Calculations on YNaO2 in R3m with HSE06 yield a calculated band-gap energy of 5.58 eV.
Calculations on Mo2Fe3Tl2O11 in C2 with r2SCAN yield a volume of 18.0 Å³/atom.
Calculations on AgLuF4 in P-6 with r2SCAN yield a volume of 12.4 Å³/atom.
With r²SCAN+D4, we obtain for rhombohedral Bi2Te3 in R-3m a volume of 35.4 Å³/atom. As measured, it has a volume of 33.95 Å³/atom (diffraction).